[DFT-r2SCAN] Zr3NbIn2C2 (space group P3m1): calculated density = 7.277 g/cc, mean nearest-neighbor separation = 2.480 Å, cell length a = 3.315 Å, c lattice constant = 14.87 Å, average distance from the Nb site to its 3 nearest neighbors = 2.226 Å
[DFT-r2SCAN] Ag2Cr2SnS6 (space group C2/m), C2/m order with 33% unlike pairs (remark: doubtful: the cells may differ in a second way, such as a distortion that only some of them made, so their differences needn't come from the stated change): calculated density = 4.636 g/cc, mean nearest-neighbor separation = 2.433 Å, c lattice constant = 13.68 Å, lattice parameter β (conventional cell) = 98.68 °
[DFT-r2SCAN] MnAu2 (space group C2/m): calculated density = 14.69 g/cc, mean nearest-neighbor separation = 2.790 Å, cell length a = 8.977 Å, unit cell dimension b = 4.073 Å, c lattice constant = 5.760 Å, lattice parameter β (conventional cell) = 105.5 °; vs observed: MnAu2 (body-centred tetragonal, I4/mmm): density 15.33 g/cm³ (powder, Debye-Scherrer X-ray diffraction)
[r2SCAN+rVV10] W3PtS6Se2 (space group P3m1): calculated density = 7.886 g/cc, mean nearest-neighbor separation = 2.434 Å, cell length a = 3.343 Å, c lattice constant = 23.86 Å, average distance from the W site to its 6 nearest neighbors = 2.454 Å
[DFT-PBEsol] Ba2MnMoO6 (space group Fm-3m): calculated density = 6.755 g/cc, mean nearest-neighbor separation = 2.137 Å, cell length a = 8.004 Å, average distance from the Ba site to its 12 nearest neighbors = 2.830 Å; vs observed: a = 8.163 Å (1.5 K, high-resolution neutron powder diffraction)
[DFT-r2SCAN] LiGe2P3 (space group Imm2): calculated density = 3.329 g/cc, mean nearest-neighbor separation = 2.315 Å, cell length a = 3.777 Å, unit cell dimension b = 11.53 Å, c lattice constant = 5.616 Å, average distance from the Li site to its 4 nearest neighbors = 2.423 Å
[DFT-PBEsol] Mg2Zn2S3Te (space group R3m): calculated density = 3.628 g/cc, mean nearest-neighbor separation = 2.405 Å, cell length a = 3.996 Å, c lattice constant = 40.04 Å, average distance from the Zn site to its 4 nearest neighbors = 2.384 Å
[DFT-r2SCAN] MoP2 (space group Pa-3): calculated density = 4.811 g/cc, mean nearest-neighbor separation = 2.297 Å, cell length a = 6.018 Å, shortest Mo nearest-neighbor distance = 2.542 Å
[DFT-r2SCAN] rutile NbO2 (space group P4_2/mnm): calculated density = 5.873 g/cc, mean nearest-neighbor separation = 2.006 Å, cell length a = 4.943 Å, c lattice constant = 2.891 Å, shortest Nb nearest-neighbor distance = 2.006 Å; vs observed: density 5.9 g/cm³ (rutile type), a = 4.84 Å (rutile)
[DFT-PBEsol] CaGd2NiO5 (space group Immm): calculated density = 7.054 g/cc, mean nearest-neighbor separation = 2.162 Å, cell length a = 3.671 Å, unit cell dimension b = 5.623 Å, c lattice constant = 11.25 Å, average distance from the Ca site to its 10 nearest neighbors = 2.804 Å
[DFT-PBEsol] FeNi5 (space group P-62m): calculated density = 9.194 g/cc, mean nearest-neighbor separation = 2.453 Å, cell length a = 4.267 Å, c lattice constant = 4.001 Å, average distance from the Fe site to its 12 nearest neighbors = 2.463 Å
[DFT-r2SCAN] RbKHgSb (space group P-3m1): calculated density = 4.789 g/cc, mean nearest-neighbor separation = 3.436 Å, cell length a = 5.629 Å, c lattice constant = 11.29 Å, shortest Hg nearest-neighbor distance = 3.250 Å
[DFT-r2SCAN] Cu4CdHgSn2Se4Te4 (space group Amm2): calculated density = 6.173 g/cc, mean nearest-neighbor separation = 2.531 Å, cell length a = 8.602 Å, unit cell dimension b = 8.568 Å, c lattice constant = 11.90 Å, average distance from the Cd site to its 4 nearest neighbors = 2.758 Å
[DFT-r2SCAN] La2Ni3MnSn4 (space group P-4m2) (remark: not the ground state): calculated density = 7.744 g/cc, mean nearest-neighbor separation = 2.742 Å, cell length a = 4.455 Å, c lattice constant = 10.63 Å, Sn-site bond distance averaged over the first neighbor shell = 2.615 Å
[r2SCAN+D3(BJ)] Cu2CrCl6 (space group R3): calculated density = 3.418 g/cc, mean nearest-neighbor separation = 2.212 Å, cell length a = 6.164 Å, c lattice constant = 17.35 Å, average distance from the Cr site to its 6 nearest neighbors = 2.353 Å
[DFT-PBEsol] Li2YScS4 (space group P2/m): calculated density = 3.096 g/cc, mean nearest-neighbor separation = 2.614 Å, cell length a = 6.423 Å, unit cell dimension b = 3.760 Å, c lattice constant = 6.512 Å, lattice parameter β (conventional cell) = 109.7 °